Computed values

According to PBEsol, ordered FeS0.5Se0.5 (space group No. 187) has a density of states within about 0.2 eV of the Fermi energy of 0.991 states/eV per atom. At the SCAN level, Sb2 Se2 Sn1 Te2 (space group No. 166) (-1.6% biaxial strain in the (0001) plane) shows a density of states within about 0.2 eV of the Fermi energy of 0.243 states/eV per atom. According to PBE, Co4 Pd1 Pt1 (space group No. 166) has a density of states within about 0.2 eV of the Fermi energy of 1.052 states/eV per atom and a maximum spin magnetic moment on a single atom of 1.968 μB. At the LDA level, 1T-tantalum diselenide (space group No. 164) shows a density of states within about 0.2 eV of the Fermi energy of 0.469 states/eV per atom and a Fermi-surface average of vF of 5.983 10⁵ m/s. According to PBEsol, Al5 Cu1 Ni1 Pt2 (space group No. 156) (-0.75% uniaxial strain along [0001]) has a density of states within about 0.2 eV of the Fermi energy of 0.511 states/eV per atom and a uniaxial tensile stress (negative in compression) of -0.269 GPa. According to RPBE, Au1 Fe1 V6 (space group No. 200) (+3.6% shear strain between [110] and [001]) has a density of states within about 0.2 eV of the Fermi energy of 0.996 states/eV per atom. According to TPSS, NbMo (space group Cmmm) has a density of states within about 0.2 eV of the Fermi energy of 0.644 states/eV per atom and a Fermi-surface average of vF of 7.448 10⁵ m/s. According to PBEsol, an isolated sheet of ordered Hf0.5Ti0.5SeTe (+2.4% uniaxial strain in its plane, at right angles to a shortest lattice vector) has a density of states within about 0.2 eV of the Fermi energy of 0.271 states/eV per atom. At the PBE level, α-MoSi2 (space group I4/mmm) (+1.5% biaxial strain in the (110) plane) shows a density of states within about 0.2 eV of the Fermi energy of 0.095 states/eV per atom, a strain energy per atom of 9.359 meV per atom and an average in-plane normal stress (+ tensile, − compressive) of 7.223 GPa. At the PBEsol level, Co2 Fe2 Ni1 (space group No. 12) shows a density of states within about 0.2 eV of the Fermi energy of 0.950 states/eV per atom, a spin polarization near the Fermi level of -62.14 % and a maximum spin magnetic moment on a single atom of 2.610 μB. According to PBEsol, ZrTiSi4 (space group F222) (+4.5% shear strain between [100] and [010]) has a density of states within about 0.2 eV of the Fermi energy of 0.354 states/eV per atom, a strain energy per atom of 9.933 meV per atom and a τ of 4.675 GPa. According to PBEsol, ordered Ta0.5Nb0.5C (space group No. 187) (-0.8% biaxial strain in the (0001) plane) has a density of states within about 0.2 eV of the Fermi energy of 0.769 states/eV per atom and a Fermi-surface average of vF of 3.579 10⁵ m/s. At the PBEsol level, ordered Ba0.5Ca0.5 (space group No. 221) shows a density of states within about 0.2 eV of the Fermi energy of 1.692 states/eV per atom and a Fermi-surface average of vF of 2.390 10⁵ m/s. According to LDA, Cu3Co3Ni4 (space group P4mm) has a density of states within about 0.2 eV of the Fermi energy of 1.007 states/eV per atom, a spin polarization near the Fermi level of -55.35 % and a maximum spin magnetic moment on a single atom of 1.665 μB. According to PBEsol, S5 Sb1 Ta1 (space group No. 107) has a density of states within about 0.2 eV of the Fermi energy of 0.418 states/eV per atom. At the RPBE level, Co1 Fe2 Pd1 (space group No. 123) (-4.5% biaxial strain in the (001) plane) shows a density of states within about 0.2 eV of the Fermi energy of 0.911 states/eV per atom, a Fermi-surface average of vF of 3.137 10⁵ m/s, a spin polarization near the Fermi level of -65.63 % and a maximum spin magnetic moment on a single atom of 2.828 μB. At the r2SCAN+rVV10 level, Ir1 Pt1 Si4 Ti2 (space group No. 6) (-0.5% uniaxial strain along [010]) shows a density of states within about 0.2 eV of the Fermi energy of 0.410 states/eV per atom. At the PBE+D3(BJ) level, Zn3P2 (space group Pn-3m) shows a density of states within about 0.2 eV of the Fermi energy of 0.124 states/eV per atom. According to LDA, TiTaNb2N4 (space group P3m1) has a density of states within about 0.2 eV of the Fermi energy of 0.359 states/eV per atom. At the r2SCAN level, iron monoaluminide (space group No. 221) shows a density of states within about 0.2 eV of the Fermi energy of 1.031 states/eV per atom, a Fermi-surface average of vF of 3.193 10⁵ m/s, a spin polarization near the Fermi level of -81.64 % and a maximum spin magnetic moment on a single atom of 0.866 μB. In experiments on FeAl (Pm-3m), the ordered moment is 0 μB (for Fe). According to PBEsol, BaHfGe2Cl (space group Cc) (-2.4% uniaxial strain along [100]) has a density of states within about 0.2 eV of the Fermi energy of 0.472 states/eV per atom, a strain energy per atom of 2.954 meV per atom and a uniaxial tensile stress (negative in compression) of -1.234 GPa. According to PBE, Mn2CuCoGe2 (space group P-6m2) has a density of states within about 0.2 eV of the Fermi energy of 0.719 states/eV per atom, a spin polarization near the Fermi level of -15.81 % and a maximum spin magnetic moment on a single atom of 2.879 μB. At the r2SCAN level, Li4 Nb3 Ti1 (space group No. 229) shows a density of states within about 0.2 eV of the Fermi energy of 0.499 states/eV per atom. At the PBEsol level, Ag3 Cu3 Sn2 (space group No. 38) (-1.6% biaxial strain in the (001) plane) shows a density of states within about 0.2 eV of the Fermi energy of 0.260 states/eV per atom and an average in-plane normal stress (+ tensile, − compressive) of -2.220 GPa.